orthorhombic lanthanum iridium germanide (La2Ir3Ge5) in Ibam, #72 / r2SCAN meta-GGA / cell volume per atom: 19 Å³ per atom
tetragonal barium strontium tin nitride (BaSrSn2N4) in I-4, #82 / r2SCAN meta-GGA / cell volume per atom: 18 Å³ per atom
tetragonal rubidium cobalt oxide (Rb4Co3O8) in P-4, #81 / r2SCAN+U / cell volume per atom: 18 Å³ per atom
tetragonal bismuth zinc titanium oxide (Bi2ZnTiO6) in I4mm, #107 / HSE06+D3 / cell volume per atom: 13 Å³ per atom
tetragonal neptunium chloride (NpCl4) in I41/amd, #141 / r2SCAN+rVV10 / cell volume per atom: 26 Å³ per atom; vs observed: volume = 25.38 Å³/atom (diffraction)
SbTeCl in P3m1 / r2SCAN meta-GGA / cell volume per atom: 33 Å³ per atom
rhombohedral lanthanum lead bromide (La2PbBr) in R-3m, #166 / DFT (PBE) / cell volume per atom: 34 Å³ per atom
rhombohedral ordered SrTe0.5S0.5 in R-3m, #166 / r2SCAN meta-GGA / cell volume per atom: 32 Å³ per atom
tetragonal rubidium potassium oxide (RbK5O3) in I-4m2, #119 / r2SCAN meta-GGA / cell volume per atom: 22 Å³ per atom
rhombohedral BaLaAlTiO6 in R3m, #160 / r2SCAN meta-GGA / cell volume per atom: 12 Å³ per atom
marshite (CuI) / r2SCAN meta-GGA / cell volume per atom: 27 Å³ per atom; vs observed: volume = 27.74 Å³/atom (diffraction)
Ca3LaCu in R-3m / r2SCAN meta-GGA / cell volume per atom: 38 Å³ per atom